Simulation summary

We ran PBEsol on the lithium calcium rhenium oxide LiCa$_2$ReO$_6$ in Fm-3m, cubic and found that its theoretical E$_{gap}$ is 1.7 eV.

When the aluminum hafnium zirconium carbide Al$_4$HfZrC$_5$ in R3m, rhombohedral (-3% (0001) biaxial strain) is calculated with PBE, the theoretical E$_{gap}$ is 0.0 eV.

We ran LDA on the hafnium tin oxide HfSn$_3$O$_8$ in Pmmm, orthorhombic and found that its theoretical E$_{gap}$ is 0.9 eV.

When rock-salt BaO in Fm-3m is calculated with HSE06, the theoretical E$_{gap}$ is 3.4 eV. Experimentally, BaO (Fm-3m) has a band gap of 3.95 eV.

We ran MS2 on ordered Hg$_{0.5}$Cd$_{0.5}$Se in P3m1, trigonal and found that its theoretical E$_{gap}$ is 0.0 eV.

We ran PBE on a sheet of WMoTe4 and found that its theoretical E$_{gap}$ is 1.1 eV.

When CdSb-type ZnAs (under uniaxial strain of +2.4% in the [010] direction) is calculated with r2SCAN (remark: doubtful: the k-points may have missed a band edge, or a crossing of bands), the theoretical E$_{gap}$ is 0.6 eV. Experiment gives unstrained ZnAs (Pbca) a band gap of 0.9 eV (diffuse reflectance).

We ran PBE+D4 on In2NP in Pmc21 and found that its theoretical E$_{gap}$ is 0.0 eV.

When the barium scandium niobium oxide Ba$_2$ScNbO$_6$ in P4/mmm, tetragonal (lattice parameters set to Sr$_2$ScNbO$_6$ values) is calculated with r2SCAN, the theoretical E$_{gap}$ is 0.9 eV.

When ordered Sc$_{0.875}$Al$_{0.125}$N in Cm, monoclinic (lattice parameters set to In$_7$AlN$_8$ values) is calculated with HSE06, the theoretical E$_{gap}$ is 4.1 eV.

When NaVSeS in P-6m2 is calculated with PBEsol, the theoretical E$_{gap}$ is 0.2 eV.

When the copper oxide CuO in P4$_2$/mmc, tetragonal (under uniaxial strain of +2.4% in the [001] direction) is calculated with PBE, the theoretical E$_{gap}$ is 0.0 eV.

When ordered Sn$_{0.25}$Ge$_{0.75}$O$_2$ in P2, monoclinic (under uniaxial strain of +1% in the [001] direction) is calculated with HSE06@PBE, the theoretical E$_{gap}$ is 3.3 eV.

We ran HSE06 on the hafnium molybdenum chromium nitride Hf$_3$Mo$_2$CrN$_6$ in P3m1, trigonal (remark: not the ground state) and found that its theoretical E$_{gap}$ is 0.0 eV.

When GaBNP in P-6m2, hexagonal is calculated with rSCAN, the theoretical E$_{gap}$ is 0.0 eV.

We ran LDA on the magnesium tin oxide MgSnO$_2$ in P2$_1$/m, monoclinic and found that its theoretical E$_{gap}$ is 1.7 eV.

We ran PBEsol on the niobium oxide NbO in Pm-3m, cubic and found that its theoretical E$_{gap}$ is 0.0 eV. In the lab, NbO (Pm-3m) shows a band gap of 0 eV (NaCl type, a metal, no gap).

When Zr$_3$S$_2$Se$_4$ in C2/m, monoclinic (lattice parameters set to Sn$_3$S$_2$Se$_4$ values) is calculated with PBE, the theoretical E$_{gap}$ is 0.3 eV.

When the gold indium chloride AuInCl$_4$ in C2/m, monoclinic (under 1 GPa) is calculated with GW (G0W0 from PBE), the theoretical E$_{gap}$ is 2.4 eV.

When rutile (TiO$_2$) is calculated with PBEsol, the theoretical E$_{gap}$ is 1.8 eV. Experiment gives it a band gap of 3.0 eV (rutile).

When TlCl in Cmcm (+1% biaxial strain in the (100) plane) is calculated with GLLB-SC, the theoretical E$_{gap}$ is 4.1 eV. In experiments on unstrained TlCl (Pm-3m), the band gap is 3.22 eV (indirect).

When the zirconium molybdenum nitride ZrMo$_2$N$_3$ in P6$_3$22, hexagonal (+2.4% biaxial (11-20) strain at constant perpendicular cell length) is calculated with PBE, the theoretical E$_{gap}$ is 0.0 eV.

We ran r2SCAN on a freestanding sheet of Bi$_3$SbTe$_6$ and found that its theoretical E$_{gap}$ is 1.2 eV.

We ran PBEsol on the indium gallium aluminum nitride InGaAlN$_3$ in Cm, monoclinic and found that its theoretical E$_{gap}$ is 1.2 eV.